According to DFT-PBEsol, Ti7Si4 (R-3m) has a ΔEf of -0.62 eV atom⁻¹.

At the vdW-DF2 level, GaAuPdPt (P4mm) shows a ΔEf of -0.29 eV atom⁻¹.

At the vdW-DF3-opt1 level, C52H32N6 (P-1) (remark: doubtful: the cell isn't fully relaxed) shows an atomic volume of 9.8 A^3/atom. Experiment gives it a volume of 10.63 Å³/atom (295 K, diffraction).

According to HSE06+D3, Al2Se5 (C2/m) (at 1.5 gigapascals) has a calculated minimum direct band gap of 2.412 eV.